| Crystal | Symmetry | System | Functional | Remark | Calculated band gap [eV] | experiment |
|---|---|---|---|---|---|---|
| alpha-quartz silicon(IV) oxide(0001) slab | P3121, no. 152 | 12.9 Å film | SCAN | - | 4.26 | bulk SiO2 (quartz, P3121): band gap 9.0 eV (approximate) |
| LiI | - | (001) film, about 15 Å thick, with Ag for the outermost Li | r²SCAN+rVV10 | - | 1.33 | - |
| Ru2GeSi | - | (100) film, about 10 Å thick | r²SCAN | - | 0.00 | - |
| rock-salt yttrium monosulphide(001) slab | - | 10.9 Å film | GGA-PBEsol | - | 0.00 | bulk YS (Fm-3m): band gap 0 eV (a metal, no gap) |
| CaGaGeH(11-20) slab | P3m1, no. 156 | 10.4 Å film | PBE+D3 | - | 0.53 | - |
| monoclinic GaAlO3 | C2/m, no. 12 | - | PBEsol+D3(BJ) | - | 3.30 | GaAlO3 (alloy, R-3c): band gap 6.45 eV (film, XPS energy-loss onset) |
| In4AlP3Sb2(010) slab | Cm, no. 8 | 4.3 Å film | GGA-PBEsol | - | 1.47 | - |
| MnFePtNi9 | Amm2, no. 38 | - | GGA-PBE | - | 0.00 | - |
| Mg6Sb2PAs | C2/m, no. 12 | - | GGA-PBE | - | 0.00 | - |
| Cd2ZnSe3(100) slab | I-4m2, no. 119 | 4.3 Å film | GGA-PBEsol | - | 1.92 | bulk Cd2ZnSe3 (alloy, P63mc): band gap 1.99 eV (295 K, photoluminescence) |
| elemental iron (Fe) | Fm-3m, no. 225 | (001) slab, 6.8 Å film | GGA-PBEsol | doubtful | 0.00 | bulk Fe (phase not stated): band gap 0 eV (a metal, no gap) |
| InGa5S6 | - | two-dimensional structure | GGA-PBEsol | - | 2.44 | - |